DFT results

formula; symmetry; case; theory; remark; highest zone-center phonon frequency [cm-1]; expt.
ZnHgCd₂Te₄; P4̄m2; -; PET-OMAD-S (machine-learned potential); without LO-TO splitting; 177; -
Mg3HgS4; Cmmm; -; r2SCAN meta-GGA; without LO-TO splitting; 320; -
Fe₄Ca₂B₄ON; Cmmm; -; r2SCAN meta-GGA; without LO-TO splitting; 1253; -
Cd₅MgS₄Se₂; Cm; -; DFT (PBEsol); without LO-TO splitting; 329; -
hexagonal MoP; -; -; PET-OMAD-S (machine-learned potential); without LO-TO splitting; 401; highest zone-centre phonon = 409 cm⁻¹ (single crystal, Raman at room temperature)
SnCoLa₃; Pm3̄m; (111) biaxial strain, ε = -0.8%; SevenNet-l3i5 (machine-learned potential); without LO-TO splitting; 152; -
PdMg₂H₄; I4/mmm; -; MACE-MPA-0 (machine-learned potential); without LO-TO splitting; 1913; -
HfZrNbTe6; P3m1; -; rVV10; without LO-TO splitting; 222; -
KIBr₂; P6₃/mmc; -; BEEF-vdW; without LO-TO splitting; 191; -
ZnPb₃Se₂Te₂; R3m; -; r2SCAN meta-GGA; without LO-TO splitting; 152; -
CaMgRa₂Se₄; P2/m; -; DFT (PBEsol); without LO-TO splitting; 212; -
SnPb₂Br₆; R3̄m; -; r²SCAN+rVV10; without LO-TO splitting; 160; -
Cd₂Mg₄TeSe₅; P1; +2% strain along the [001] axis, no transverse cell relaxation; r2SCAN meta-GGA; without LO-TO splitting; 286; -
Ru₆Ti₂B; Fm3̄m; -; DFT (PBEsol); without LO-TO splitting; 652; -
Sr₃Li₃P₂Sb; P6̄2m; -; vdW-DF2; without LO-TO splitting; 313; -
Ga3Pt2; P-3m1; -; HSE06 hybrid DFT; without LO-TO splitting; 225; -